Computed values

Sc4In3N7 (space group I4/mmm) / SOGGA11-X / calculated Eg (direct): 3.510 eV / median of the energy distribution of optical transitions: 8.470 eV
ScHfFeGe₂ (space group C2/m, no. 12) / MACE-MPA-0 (machine-learned potential) / GH: 59.94 GPa / VRH-averaged elastic modulus E: 154.9 GPa / VRH Poisson's ratio: 0.292 / longitudinal wave velocity of the polycrystalline aggregate: 4.939 km s⁻¹ / polycrystalline transverse sound velocity: 2.675 km s⁻¹ / θD from the mean sound velocity: 346.8 K
Ga₅AlP₅As (space group P3m1, no. 156) / DFT-LDA (remark: doubtful: it includes the strain energy of another functional's geometry) / formation energy from the elements: -0.40 eV atom⁻¹
Cu₄NiSn (space group C2, no. 5), with the lattice vectors of Cu₄AuSn / DFT (PBEsol) / calculated band gap Eg: 0.00 eV
HgCl₂ (mercury(II) chloride) (space group P3̄m1, no. 164) / PET-MAD-S 1.6 (machine-learned potential) (remark: doubtful: it includes the strain energy of another functional's geometry) / energy difference ΔE with respect to the Pnma phase: 44.41 meV per atom
Sc₂GeTe₄ (space group I4̄m2, no. 119) / HSE06 hybrid DFT / calculated band gap Eg: 0.83 eV
MgCdSe2 (space group P-4m2) / SevenNet-0 (machine-learned potential) / bulk modulus B0: 45 GPa
open-framework Si (Si24) (space group Cmcm), +1.6% uniaxial strain along [001] / PET-OMat-S (machine-learned potential) / V/N: 22.2 A^3/atom [lab value: unstrained Si (Fd-3m): volume 20.02 Å³/atom (298 K, diffraction)]